DFT results

r2SCAN+U predicts that manganous nitrate (Pa-3, cubic) has a largest spin moment within a sphere of 4.33 μB, a mean spin splitting in the top 1 eV of filled states of 0.005 eV, a mean spin splitting in the bottom 1 eV of empty states of 0.011 eV and a best other order less best altermagnet of 0.1 meV per magnetic atom.
r2SCAN+U gives calcium cadmium neptunium oxide (Ca2CdNpO6) (R3, rhombohedral) a largest spin moment within a sphere of 1.07 μB.
r2SCAN gives V2Pd8Au (C2/m) a largest spin moment within a sphere of 1.52 μB.
r2SCAN predicts that the Zr-V-Ga compound ZrVGa2 (Pnma, orthorhombic) has a largest spin moment within a sphere of 1.37 μB.
r2SCAN predicts that the Ba-Ni-Rh compound Ba2NiRh2 (Immm, orthorhombic) has a largest spin moment within a sphere of 0.35 μB.
r2SCAN gives ordered Ti3Ga0.75Al0.25 (P4/mmm, tetragonal) a largest spin moment within a sphere of 0.49 μB and a best other order less best altermagnet of -6.4 meV per magnetic atom.
r2SCAN predicts that copper nickel selenide (Cu4NiSe4) (I-42m, tetragonal) has a largest spin moment within a sphere of 0.80 μB.
r2SCAN predicts that cobalt indium chromium sulfide (CoInCrS3) (P21/m, monoclinic) has a largest spin moment within a sphere of 2.63 μB.
r2SCAN gives niobium chromium ruthenium boride (Nb5CrRu10B4) (P4/m, tetragonal) a largest spin moment within a sphere of 2.23 μB.
r2SCAN gives manganese nickel platinum nitride (Mn2NiPtN) (P4/mmm, tetragonal) a largest spin moment within a sphere of 3.23 μB and a best other order less best altermagnet of -100 meV per magnetic atom.
r2SCAN predicts that Zr5Fe4Zn (P4/mmm) has a largest spin moment within a sphere of 1.62 μB.
r2SCAN gives potassium scandium chromium sulfide (K2ScCrS4) (P2/m, monoclinic) a largest spin moment within a sphere of 2.85 μB.
r2SCAN predicts that the Mn-Pd-Al compound MnPd4Al (Cmmm, orthorhombic) has a largest spin moment within a sphere of 4.02 μB.
r2SCAN gives the Cr-Pd-Cu compound Cr2Pd8Cu (C2/m, monoclinic) a largest spin moment within a sphere of 3.19 μB.
r2SCAN predicts that Hf2Co3Ni4 (Fmmm) has a largest spin moment within a sphere of 1.66 μB.
Measurements on Ca2MnWO6 (P21/c) find an ordered moment of 4.91 μB (for Mn, 1.9 K, neutron powder diffraction). r2SCAN+U predicts that calcium manganese tungsten oxide (Ca2MnWO6) (R3, rhombohedral) has a largest spin moment within a sphere of 4.13 μB.
Experimentally, CaMn2Ge2 (I4/mmm) has an ordered moment of 2.7 μB (for Mn, 2 K, neutron diffraction). r2SCAN predicts that CaMn2Ge2 (I4/mmm) has a largest spin moment within a sphere of 3.68 μB.
Experimentally, CuSeO3 (monoclinic, P21/c) has an ordered moment of 0.46 μB (for Cu, 1.5 K, neutron diffraction). r2SCAN+U gives copper(II) selenite (Pbca, orthorhombic) a largest spin moment within a sphere of 0.72 μB and a best other order less best altermagnet of -7.4 meV per magnetic atom.
r2SCAN+U predicts that scandium vanadium oxide (ScV2O6) (Cm, monoclinic) has a largest spin moment within a sphere of 0.70 μB.
r2SCAN gives MnAuGa (P-6m2) a largest spin moment within a sphere of 4.19 μB.
r2SCAN gives Zr2V3Ni (R-3m) a largest spin moment within a sphere of 0.63 μB.
r2SCAN gives HfFe6P4 (P-6m2) a largest spin moment within a sphere of 2.08 μB.
r2SCAN+U+rVV10 gives Br2Cl4K2W (I4/m, tetragonal) a largest spin moment within a sphere of 1.26 μB.
r2SCAN+rVV10 gives AuF12Sb2Xe2 (P-1, triclinic) a largest spin moment within a sphere of 0.49 μB.